Relaxed structures from a DFT study of Ge (Fd-3m) with Mg on 3.12% of the Ge sites (1.4×10²¹ cm⁻³); periodic array of neutral dopants, at the undoped r2SCAN lattice

They can include metastable forms, forms that only their symmetry keeps from distorting, and reference structures, such as a clean host or a free molecule. Many lattices were held, and may come from another functional.

A doped cell (Ge31Mg), relaxed in r2SCAN on the undoped crystal's lattice:
{"group": "I-43m", "cell": {"a": 11.353}, "sites": [["Ge", "6b", 0, 0, 0.5], ["Ge", "8c", 0.1299, 0.1299, 0.8701], ["Ge", "24g", 0.0015, 0.2512, 0.7488], ["Ge", "24g", 0.1237, 0.1237, 0.3742], ["Mg", "2a", 0, 0, 0]]}
